Crystal & Space group & System & observed & Method & Remark & Result \\
\hline
RbTaO$_3$ & Amm2, orthorhombic & - & RbTaO3 (C2/m): volume = 16.53 Å³/atom (diffraction) & DFT (LDA) & - & atomic volume 12.7 A^3/atom \\
Mn$_2$PBr & Cm, monoclinic & +2% uniaxial strain along [100] & - & DFT (PBE) & - & DOS near E$_F$ (about ±0.4 eV) 0.383 states/eV per atom; highest spin moment of any atom 3.643 Bohr magnetons; E$_{strained}$ − E$_{unstrained}$ 1.057 meV/atom; σ (uniaxial, tension positive) 1.049 GPa \\
PbTiO$_2$S & P4mm, tetragonal & at 20 GPa & - & DFT (PBE) & - & ΔV/V$_0$ -18.26 % \\
CdHgZnTe$_3$ & P3m1, trigonal & -0.8% uniaxial strain along [11-20] & - & PET-OMAD-S (machine-learned potential) & - & atomic volume 32.2 A^3/atom \\
ordered AlAs$_{0.5}$Sb$_{0.5}$ & R3m, rhombohedral & -1% uniaxial strain along [11-20] & - & optB88-vdW & - & atomic volume 26.7 A^3/atom \\
ilmenite-type MnSnO$_3$ & - & - & - & PBE+U & not the ground state & net magnetic moment μ 1.00 μB/atom \\
AgIn & P-6m2, hexagonal & +1.5% uniaxial strain along [11-20] & - & DFT (PBE) & - & strain averaged over the two transverse directions -0.482 % \\
LaIr3Si2 & P6/mmm & - & - & r2SCAN+rVV10 & - & DOS near E$_F$ (about ±0.2 eV) 0.291 states/eV per atom \\
AlV & P-6m2, hexagonal & +1.5% biaxial strain in the (0001) plane, other dimensions held & - & DFT (PBE) & - & DOS near E$_F$ (about ±0.2 eV) 0.717 states/eV per atom; E$_{strained}$ − E$_{unstrained}$ 6.955 meV/atom; avg. in-plane stress (+ = tension) 4.902 GPa \\
In2BAs3 & P3m1 & - & - & SevenNet-0 (machine-learned potential) & - & atomic volume 23.7 A^3/atom \\
Mn$_3$TeO$_6$ & R-3, rhombohedral & -2.25% biaxial strain in the (11-20) plane & - & DFT (PBEsol) & not the ground state & net magnetic moment μ 1.50 μB/atom \\
Hf$_3$ZrC$_2$N$_2$ & I4/mmm, tetragonal & -2.25% biaxial strain in the (001) plane, other dimensions held & - & DFT (r2SCAN) & - & average nearest-neighbor distance ⟨d$_{NN}$⟩ 2.245 Å; minimum first-shell distance around C 2.245 Å; maximum first-shell bond length around carbon 2.319 Å \\